Calculated properties

formula  symmetry  case  method  remark  V/N [Å3/atom]  experiment
Fe7PtPd6  P4/mmm  +1.5% biaxial strain in the (001) plane  DFT-PBEsol  -  13  -
21R-silicon carbide  -  -  PET-MAD-S 1.6 (machine-learned potential)  -  10  SiC (P3m1): volume = 10.35 Å³/atom (diffraction)
A15 GeV3  -  (001) biaxial strain, ε = -1.5%  PET-OMat-S (machine-learned potential)  -  13  unstrained GeV3 (Pm-3n): volume = 13.55 Å³/atom (diffraction)
rhombohedral Mn2NbO6Ru  #146  -  MACE-MPA-0 (machine-learned potential)  not the ground state  12  -
tetragonal Br2K5N  #123  at a pressure of 1 GPa  PET-OMat-S (machine-learned potential)  -  32  -
hexagonal B2MnSc  #194  -  DFT-PBE  -  11  -
monoclinic ordered Hf0.5Ti0.5O2  #7  -  SevenNet-l3i5 (machine-learned potential)  doubtful  11  -
orthorhombic Ca2PbO4 (calcium plumbate)  #55  -  MACE-MPA-0 (machine-learned potential)  -  14  volume = 13.73 Å³/atom (diffraction)
tetragonal GeMgO2  #99  -  rev-vdW-DF2  -  14  -
In2GaAlN4  Cm  +2% uniaxial strain along [100]  DFT-PBE  -  14  -
HfTiSi2  Pmc21  +1.5% biaxial strain in the (001) plane  DFT (LDA)  -  16  -
rhombohedral ordered Cs2Hf0.5Ti0.5Cl6  #166  at a pressure of 4 GPa  DFT-PBEsol  -  25  -
monoclinic CoGeNi3Si3  #6  -  MACE-MPA-0 (machine-learned potential)  -  12  -
tetragonal GeIn2Te4  #119  at a pressure of 2 GPa  DFT-PBEsol  -  28  -
trigonal NbO6SnZr  #156  -  DFT-PBE  -  11  -
CrPC  R-3m  -  vdW-DF-C09  -  11  -